Sc5Pb3 (P63/mcm): theory against experiment

Lattice constant a
- calculated, PBE: 8.562 Å
- calculated, rVV10: 8.592 Å
- calculated, LAK: 8.62 Å
- calculated, LDA: 8.353 Å
- calculated, r²SCAN: 8.517 Å
- calculated, MS2: 8.485 Å
- calculated, HSE06: 8.492 Å
- calculated, HSE06+D3: 8.35 Å
- calculated, PBEsol: 8.446 Å
- calculated, r2SCAN0: 8.465 Å
- calculated, PBE0: 8.487 Å
- calculated, revTPSS: 8.487 Å
- calculated, BLYP: 8.653 Å
- calculated, revPBE: 8.623 Å
- experiment: 8.467 Å (diffraction)

Volume
- calculated, PBE0: 24.09 Å³/atom
- calculated, PBE: 24.6 Å³/atom
- calculated, vdW-DF2: 26.02 Å³/atom
- calculated, PET-OMATPES (a learned potential that was trained on r2SCAN), at its own relaxed structure and not DFT's: 24.36 Å³/atom
- calculated, HSE06+D3: 22.76 Å³/atom
- calculated, HSE06: 24.15 Å³/atom
- calculated, rev-vdW-DF2: 23.96 Å³/atom
- calculated, PBE+D3: 23.54 Å³/atom
- calculated, revTPSS: 23.87 Å³/atom
- calculated, r²SCAN: 24.25 Å³/atom
- calculated, rVV10: 24.77 Å³/atom
- calculated, PBEsol: 23.56 Å³/atom
- calculated, LDA: 22.76 Å³/atom
- calculated, SCAN: 23.93 Å³/atom
- experiment: 23.90 Å³/atom (diffraction)

Lattice constant c
- calculated, optB86b-vdW: 6.128 Å
- calculated, r²SCAN: 6.19 Å
- calculated, HSE06: 6.182 Å
- calculated, r2SCAN+D4: 6.162 Å
- calculated, PBE: 6.197 Å
- calculated, vdW-DF3-opt2: 6.127 Å
- calculated, LDA: 6.027 Å
- calculated, vdW-DF-cx: 6.104 Å
- calculated, HSEsol: 6.118 Å
- calculated, PBE0: 6.178 Å
- calculated, revPBE+D3: 6.044 Å
- calculated, rVV10: 6.199 Å
- calculated, PBE+D3: 6.085 Å
- calculated, PBEsol: 6.102 Å
- experiment: 6.158 Å (diffraction)